Crystal  Symmetry  Case  measured  Theory  Result
GaV₂O₆  Cm, No. 8  -  -  r²SCAN+U  gain of a spin spiral over the lowest collinear order 0.0 meV per magnetic atom; share of a twist's cost that competing couplings take away 0.00 %; angle from collinear of the spiral's nearest spins that turn 0.00 °; twist of the spin spiral 0 ° per nm
NbO₂  Pnma, No. 62  -  NbO2 (I41/a): volume 11.68 Å³/atom (diffraction)  r2SCAN meta-GGA  volume 12.7 Å³/atom
TaFe2As3  Pnma  -  -  r²SCAN+rVV10  largest atomic moment 2.59 μB; magnetisation 0.62 T; size of the spin polarisation at Fermi level 36 %; lead of parallel spins over the best other order 11 meV per magnetic atom
CrGe4  P-3m1  -  -  r2SCAN meta-GGA  density 5.42 g/cm³; energy above competing phases 55 meV/atom; cohesive energy 3.75 eV/atom; states at Fermi level 0.07 per eV per atom
Mo₃B  Cmcm, No. 63  (131) facet  -  r2SCAN meta-GGA  work function 4.25 eV
Gd2Ni2O5  Pnnm  -  -  r²SCAN+U  calculated band gap 2.55 eV
Rb₄WS₅  P2₁, No. 4  -  -  r2SCAN meta-GGA  volume 36.1 Å³/atom
Pt₂CuGa  I4/mmm, No. 139  -  -  r2SCAN meta-GGA  density 15.60 g/cm³; energy above competing phases -30 meV/atom; cohesive energy 5.04 eV/atom; states at Fermi level 0.24 per eV per atom